Simulation summary

When S incorporated on the Te sublattice (S_Te) in Zn4TeSe3 (P-43m) (1 in 4) is calculated with r2SCAN, the lattice parameter a is 5.732 Å, the average bond length at the dopant site (4 nearest neighbors) is 2.353 Å and the per-atom volume change ΔV/V0 is -2.461 %.
When Pb incorporated on the Sn sublattice (Pb_Sn) in MgCu2Sn (P63/mmc) (1 in 6) is calculated with PBE, the lattice parameter a is 4.512 Å, the lattice parameter c is 7.816 Å, the average bond length at the dopant site (14 nearest neighbors) is 3.046 Å and the per-atom volume change ΔV/V0 is 1.426 %.
When Hf incorporated on the Zr sublattice (Hf_Zr) in ZrTi2Ga4 (I4/mmm) (1 in 4) is calculated with PBEsol, the lattice parameter a is 6.485 Å, the lattice parameter c is 5.381 Å, the average bond length at the dopant site (4 nearest neighbors) is 2.781 Å and the per-atom volume change ΔV/V0 is -0.207 %.
When N incorporated on the C sublattice (N_C) (site 3 of 5) in SnSi4C5 (P3m1) (1 in 15) is calculated with PBE, the lattice parameter a is 3.191 Å, the lattice parameter c is 13.09 Å, the average bond length at the dopant site (4 nearest neighbors) is 1.958 Å and the per-atom volume change ΔV/V0 is -0.598 %.
We ran PBEsol on Bi incorporated on the Te sublattice (Bi_Te) (site 1 of 2) in Mg3STe2 (P3m1) (1 in 8) and found that its lattice parameter a is 4.321 Å, its lattice parameter c is 10.96 Å, its average bond length at the dopant site (4 nearest neighbors) is 2.820 Å and its per-atom volume change ΔV/V0 is 0.351 %.
When FePtNi (Imm2) is calculated with PBE, the lattice parameter a is 2.678 Å, the cell parameter along the b axis is 3.621 Å, the lattice parameter c is 8.023 Å, the density is 13.22 g/cm³, the mean nearest-neighbour distance is 2.596 Å and the minimum atomic pair distance r_min is 2.578 Å.
When Ga6AsP2Sb3 (P31m) is calculated with PBE, the lattice parameter a is 7.207 Å, the lattice parameter c is 6.875 Å, the density is 4.944 g/cm³, the mean nearest-neighbour distance is 2.486 Å and the minimum atomic pair distance r_min is 2.397 Å.
When anti-Ruddlesden–Popper Ca4As2O (I4/mmm) is calculated with PBEsol, the lattice parameter a is 4.499 Å, the lattice parameter c is 15.27 Å, the density is 3.505 g/cm³, the mean nearest-neighbour distance is 2.547 Å and the minimum atomic pair distance r_min is 2.250 Å. As measured, it has a = 4.537 Å.
When Ta substituting for Mo (next to 8 Mo, 5 Nb and 1 Ti) in TiNb2Mo5 (Cm) (under -2.4% of biaxial strain in the (001) plane (on the ordered crystal's own axes), 20% Ta) is calculated with PBE, the lattice parameter a is 9.361 Å, the cell parameter along the b axis is 4.409 Å, the lattice parameter c is 6.572 Å, the average bond length at the dopant site (14 nearest neighbors) is 2.949 Å and the per-atom volume change ΔV/V0 is 1.604 %.
When orthorhombic La2CuO4 is calculated with r2SCAN, the lattice parameter a is 5.309 Å, the cell parameter along the b axis is 13.16 Å and the lattice parameter c is 5.455 Å. Measurements on it find a = 3.807, c = 13.17 Å (distorted K2NiF4 type, pseudo-tetragonal cell, on the paper's own axes).
When TiPtSi (Pnma) is calculated with r2SCAN, the lattice parameter a is 6.353 Å, the cell parameter along the b axis is 3.796 Å and the lattice parameter c is 7.351 Å. In the lab, it shows a = 6.335, b = 3.801, c = 7.336 Å (powder XRD, on the paper's own axes).
When Fe incorporated on the Ru sublattice (Fe_Ru) (next to 4 Ni, 6 Ru and 4 Ti) in Ti4Ru5Ni (P4/mmm) (5% Fe) is calculated with PBEsol, the lattice parameter a is 3.050 Å, the lattice parameter c is 14.72 Å, the average bond length at the dopant site (14 nearest neighbors) is 2.727 Å and the per-atom volume change ΔV/V0 is -0.325 %.